DFT results

Ag3PSe4 in Pmn21, -1.5% biaxial strain in the (001) plane | r2SCAN | lattice constant a 7.833 Å | lattice constant b 7.227 Å | lattice constant c 6.776 Å | density 5.805 g/cm³ | mean distance to the nearest neighbour 2.365 Å | shortest distance from Se to its first shell of neighbours 2.223 Å
Pt5FeZn4 in #123 | LDA | calculated band gap 0.0 eV
gold (Au) in #225, -2.4% uniaxial strain along [110] | LDA (remark: doubtful: the k-mesh, or the interpolation on it, may be too coarse) | energy relative to the unstrained cell 3.237 meV/atom | uniaxial stress, positive in tension -3.415 GPa
Sc2In2AlN5 in R-3m, R-3m order with 25% unlike pairs | r2SCAN | volume 11 Å³/atom
Pt3CuNiAl3 in #107, +2% biaxial strain in the (100) plane, other dimensions held | r2SCAN | density of states within about 0.4 eV of the Fermi level 0.438 states/eV per atom | energy relative to the unstrained cell 11.94 meV/atom | mean in-plane stress, positive in tension 6.573 GPa
TaZr3SnO10 in #160 | LDA (remark: doubtful: it includes the strain energy of another functional's geometry) | energy of formation -3.3 eV/atom
Pb4SnS5 in #166 | HSE06 | calculated band gap 0.6 eV; vs measured: Pb0.8Sn0.2S (alloy, Pnma): band gap 1.22 eV (295 K, diffuse reflectance)
Ba4SbTe2F in I4/mmm | PBEsol | elastic constant C33 56.87 GPa | elastic constant C44 11.43 GPa | Poisson's ratio (Hill average) 0.244 | longitudinal speed of sound in a polycrystal 3.168 km/s | transverse speed of sound in a polycrystal 1.843 km/s | elastic Debye temperature 179.3 K
CO2-III in Cmce | HSE06+D3 (remark: doubtful: two programs disagree under rVV10) | volume 15 Å³/atom; vs measured: CO2 (Pa-3): volume 14.82 Å³/atom (150 K, diffraction)
WMo2Pt in #38 | HSE03 | density of states within about 0.2 eV of the Fermi level 0.667 states/eV per atom
Nb6GaGe in #200 | PET-MAD-S 1.6 (machine-learned potential) | volume 17 Å³/atom
Rb2TlGaCl6 in #123 | PET-OMat-S (machine-learned potential) | shear modulus (Hill average) 8.26 GPa | Young's modulus (Hill average) 21.87 GPa | elastic constant C11 38.11 GPa | elastic constant C12 13.06 GPa | elastic constant C13 11.47 GPa | elastic constant C33 38.02 GPa